First-principles data

## Bi2Rb (Fd-3m, no. 227)
AM05+SOC results
remark: doubtful: the k-mesh, or the interpolation on it, may be too coarse
electronic DOS in a window of about ±0.2 eV centered on the Fermi energy: 0.510 states/eV per atom

## AlFe3Ge (Pm-3m, no. 221)
LAK results
electronic DOS in a window of about ±0.2 eV centered on the Fermi energy: 0.783 states/eV per atom
spin polarization around the Fermi energy: -61.79 %
maximum site-projected spin moment: 2.500 μB

## FeNaAs (P4/nmm, no. 129), under biaxial strain of +2.4% in the (001) plane
MS2 results
electronic DOS in a window of about ±0.2 eV centered on the Fermi energy: 0.463 states/eV per atom

## Ti4ZrN5 (I4/m, no. 87), -1.2% uniaxial strain parallel to [100]
PET-MAD-S 1.6 (machine-learned potential) results
mean atomic volume: 10.1 Å³ per atom

## fluorite-type CoSi2, under biaxial strain of +0.5% in the (001) plane
MACE-MPA-0 (machine-learned potential) results
strain energy: 0.349 meV per atom
mean biaxial stress (tension positive): 0.831 GPa

## VZrHfO6 (P3m1, no. 156)
SevenNet-0 (machine-learned potential) results
mean atomic volume: 10.5 Å³ per atom

## PdCo (Cmmm, no. 65), +2% uniaxial strain parallel to [001]
EAM (force field) results
strain energy: 1.458 meV per atom
uniaxial tensile stress (negative in compression): 1.841 GPa

## MoTiS2Se2 (P3m1, no. 156), +4.5% equibiaxial strain in (0001), other strain components zero
LDA results
remark: doubtful
electronic DOS in a window of about ±0.2 eV centered on the Fermi energy: 0.276 states/eV per atom

## Al2CuRh (P4/mmm, no. 123), under biaxial strain of +1% in the (001) plane
PET-OMAD-S (machine-learned potential) results
remark: without LO-TO splitting
highest-frequency Γ mode without LO–TO splitting: 366 1/cm

## Ge2SSe, sheet
PET-OMat-S (machine-learned potential) results
remark: doubtful: it relaxed to a cell whose proportions differ from the given one's by over 8%
average two-dimensional elastic modulus E_2D: 21.42 N/m

## low cristobalite (SiO2), +1% uniaxial strain parallel to [110]
BKS (force field) results
mean atomic volume: 13.3 Å³ per atom
observed: unstrained SiO2 (P41212): volume = 14.27 Å³/atom (296 K, diffraction)

## hcp Ag, -3% equibiaxial strain in (0001), other strain components zero
r²SCAN results
average Fermi velocity: 13.91 10⁵ m/s
mean biaxial stress (tension positive): -8.772 GPa

## ZrSi4C5 (P3m1, no. 156)
GGA-PBE results
formation energy: -0.12 eV/atom

## Si5Ge3 (P-43m, no. 215), +2.4% equibiaxial strain in (111), other strain components zero
GFN1-xTB (tight binding) results
remark: doubtful: the gap is so narrow that the bands may be inverted
conduction-band effective mass: 0.34 m0

## Co5IrMoTa (Amm2, no. 38), under biaxial strain of +1% in the (001) plane
GGA-PBE results
mean atomic volume: 12.5 Å³ per atom

## NbZrN2 (P4/mmm, no. 123)
RPBE results
mean atomic volume: 11.7 Å³ per atom